Sn2PbSi in I-42d, +1% uniaxial strain along [110]; MACE-MPA-0 (machine-learned potential); volume 32.8 Å^3/atom
BiCuSeO in P4/nmm, at 12 GPa; r²SCAN; volume 15.5 Å^3/atom
Ni5AuSn2 in Amm2; r²SCAN; volume 13.6 Å^3/atom
CuNiLaCa in Amm2; r²SCAN; volume 23.2 Å^3/atom
Cu3ScMg2 in P4/mmm; HSE; volume 16.4 Å^3/atom
BAl6P6As in R3m; DFT-LDA; volume 19.1 Å^3/atom
TlRbCs2Cl4 in I4/mmm, -2% [001] uniaxial strain; GGA-PBEsol; volume 36.8 Å^3/atom
RbKLiAs in P21/m; r²SCAN; volume 32.0 Å^3/atom
Pt3Pd3GeSi2 in P-62m; GGA-PBEsol; volume 14.5 Å^3/atom
ordered GaP0.25As0.75 in Pm; GGA-PBEsol; volume 22.0 Å^3/atom
CrFe2Pd2 in I4/mmm; PET-OMat-S (machine-learned potential); volume 13.0 Å^3/atom
Al2AgRu3Ti2 in P4/mmm; PET-OMAD-S (machine-learned potential); volume 14.2 Å^3/atom
AlScCs2Te4 in C2; r²SCAN; volume 43.8 Å^3/atom
Ca2NaSbO in P4/mmm; r²SCAN; volume 21.3 Å^3/atom
La4Sr2BaO9 in R3; r²SCAN; volume 18.9 Å^3/atom
IrPdLaGe2 in I-4m2; SevenNet-0 (machine-learned potential); volume 19.5 Å^3/atom
Co3WTi4 in P4/mmm; r²SCAN; volume 13.7 Å^3/atom
silicon mononitride in Pnnm; r²SCAN; volume 12.5 Å^3/atom
LaSc4 in I4/m; GGA-PBEsol; volume 25.5 Å^3/atom
ZnK2RbCsSb2 in R3m; PET-OMat-S (machine-learned potential); volume 48.4 Å^3/atom
CdRu2Al3 in P4/mmm; OFR2; volume 14.8 Å^3/atom
wurtzite boron phosphide in P63mc, (11-20) biaxial strain, ε = +1.5%; DFT-LDA; volume 11.7 Å^3/atom [lab value: unstrained BP (F-43m): volume = 11.68 Å³/atom (diffraction)]
Ta2Ca3O8 in R-3m; DFT-LDA; volume 13.6 Å^3/atom
zinc blende Si0.5Ge0.5 in F-43m, (111) biaxial strain, ε = +0.5%; Tersoff (force field); volume 21.4 Å^3/atom
Sr2SiO4 in P21/m, at 4 GPa; GGA-PBEsol; volume 13.8 Å^3/atom
SnThCs2S4 in P2/m; r²SCAN+SOC; volume 31.7 Å^3/atom
ordered PbS0.25Se0.75 in P4/mmm; HSE; volume 28.7 Å^3/atom
GaZn2AgO4 in I-42m; MS1; volume 12.9 Å^3/atom
AlSc2BiN4 in Pmmm; GGA-PBEsol; volume 11.9 Å^3/atom
WTi2Si2 in P4/mbm; HSE; volume 14.5 Å^3/atom
oxygen difluoride in I41/amd, external pressure of 1 GPa; r²SCAN+D3(BJ); volume 14.6 Å^3/atom
ordered SrTa0.5Nb0.5F7 in Pm, (001) biaxial strain, ε = +0.75%; r²SCAN; volume 13.2 Å^3/atom